Within LDA, Sc2AlGa3N6 (space group P2/m) is found to have a conduction-band effective mass of 0.24 m0.

Within r2SCAN, SbNb2PO10 (space group Pm, no. 6) is found to have a calculated direct band gap of 1.951 eV.

HgZn3Se2Te2 (space group Pmm2, no. 25) was studied in PBEsol, where its lowest optical-branch frequency at the BZ center (negative for an imaginary mode) equals 22.81 1/cm.

VN (space group P6_3/mmc, no. 194) was studied in r2SCAN, where its density of states within about 0.2 eV of the Fermi energy equals 0.333 states/eV per atom and its average electron speed at the Fermi level equals 2.802 10⁵ m/s.

Within SevenNet-l3i5 (machine-learned potential), LiInSnO4 (space group Pmc2_1, no. 26) (remark: without LO-TO splitting) is found to have a highest phonon wavenumber at q = 0 (without LO–TO splitting) of 649 1/cm.

SnTi3O8 (space group Cmmm, no. 65) was studied in rigid-ion Morse (force field), where its volume equals 10.8 A^3/atom.

InCu3O2 (space group R-3m) was studied in WC, where its E_form equals -0.40 eV/atom.

InAlP2 (space group P3m1, no. 156) was studied in MS2, where its calculated direct band gap equals 2.059 eV. When In0.5Al0.5P (zincblende random alloy, F-43m) is measured, the smallest direct gap is 2.6 eV (film, low-temperature optical absorption).

GaAl2P3 (space group I-4m2) (+1% biaxial strain in the (100) plane) was studied in PBE0@PBE, where its calculated direct band gap equals 3.212 eV.

Within MACE-MPA-0 (machine-learned potential), Sr7CaZr8O24 (space group Pm-3m, no. 221) is found to have a volume of 14.7 A^3/atom.

Within PET-OMAD-S (machine-learned potential), NbW3 (space group R-3m) is found to have an E_form of 0.50 eV/atom.

Within PBEsol, a sheet of CuTe is found to have a density of states within about 0.2 eV of the Fermi energy of 0.318 states/eV per atom.